crystal, space group, case, measured, functional, remark, result
monoclinic CsSbH, C2/m, -, -, SCAN, -, calculated bandgap energy 0.61 eV
triclinic C₉H₈BrNO₂, P1̄, 2 GPa, -, HSE06+D3, -, calculated minimum vertical band gap 2.675 eV; directional harmonic mean hole mass ⟨1/mh*⟩⁻¹ 1.255 m_0
orthorhombic WAlO₄, Cmmm, -0.75% (001) biaxial strain, -, r²SCAN, -, maximum first-shell W–neighbour separation r_max 2.005 Å; out-of-plane strain normal to (001) 0.514 %
C10H24N2NiO6, C2, -, -, optB86b-vdW+U, -, magnetic moment 0.05 μB/atom
triclinic C₈H₉NS, P1̄, -, -, PBEsol, doubtful: it includes the strain energy of another functional's geometry, formation energy per atom -0.08 eV/atom
15R-SiC, R3m, -, "band gap 2.9 eV (15R, indirect)", LDA, -, calculated bandgap energy 1.91 eV
Zn2Sb2O7, C2/m, -1.2% uniaxial strain along [001], -, GW (G0W0@HSE06), -, calculated bandgap energy 4.36 eV
zinc-blende SiGe, F-43m, -3.6% uniaxial strain along [001], -, MACE-MPA-0 (machine-learned potential), -, V/N 21.4 Å^3/atom
rhombohedral LiLaTe₂, R3̄m, -, -, r²SCAN, -, me* 0.44 m_0
tetragonal Ti₂Pt₂InSb, I4̄2d, +1.2% (001) biaxial strain, -, r²SCAN, -, directional harmonic mean hole mass ⟨1/mh*⟩⁻¹ 0.785 m_0; strain energy per atom 3.404 meV atom⁻¹; mean in-plane normal stress in the tension-positive convention 2.376 GPa
monoclinic Co₆Al₅Ga₃, Pm, -, -, r²SCAN, -, V/N 12.7 Å^3/atom
orthorhombic Cs₂Cu₂ZrTe₄, C222, -, -, r²SCAN, -, directional harmonic mean hole mass ⟨1/mh*⟩⁻¹ 0.922 m_0
antiperovskite Li₃SeH, -, -, -, r²SCAN, -, formation energy per atom -1.04 eV/atom
tetragonal GdCr₂Ge₂, I4/mmm, -, -, r²SCAN, -, calculated bandgap energy 0.00 eV
triclinic ZnInGaSe₃Te, P1, "P1 site ordering, fraction of unlike pairs = 67%", -, HSE06, -, calculated bandgap energy 1.86 eV
orthorhombic CdHg₃S₄, Amm2, -, -, rMS-RPBEl, doubtful: the gap is so narrow that the bands may be crossed or inverted, calculated bandgap energy 0.04 eV
triclinic C₄H₈N₂O₂Se, P1̄, -, -, HSE06+D3, -, calculated minimum vertical band gap 3.514 eV; directional harmonic mean hole mass ⟨1/mh*⟩⁻¹ 3.926 m_0
orthorhombic Fe₂Tl₂As, Fmm2, -, -, PBE, -, unit cell dimension a 6.647 Å; cell parameter along the b axis 10.37 Å; lattice constant c 6.316 Å
tetragonal Co₂Pt₃Ni₂, I4mm, -, -, HSE06, doubtful: it includes the strain energy of another functional's geometry, formation energy per atom -0.25 eV/atom
trigonal ScTiHfN, P3̄m1, -, -, r²SCAN, -, ρ 7.386 g cm⁻³; average nearest-neighbor distance ⟨dNN⟩ 2.389 Å; unit cell dimension a 3.098 Å; lattice constant c 15.44 Å; mean distance between the hafnium site and the 12 closest atoms 3.151 Å
trigonal Pb₅MgSe₃Te₃, P3m1, -3% (112̄0) biaxial strain, -, HSE06, -, calculated bandgap energy 0.63 eV
alpha-Ti, P6₃/mmc, +1% (112̄0) biaxial strain, unstrained Ti (P63/mmc): volume 17.64 Å³/atom (diffraction), PBEsol, -, V/N 16.8 Å^3/atom
CaMgSb, I4/mmm, -1% uniaxial strain along [001], -, PBEsol, -, V/N 25.9 Å^3/atom
monoclinic NiAg₅In₄, C2/m, -1.2% (001) biaxial strain, -, HSEsol, -, calculated bandgap energy 0.00 eV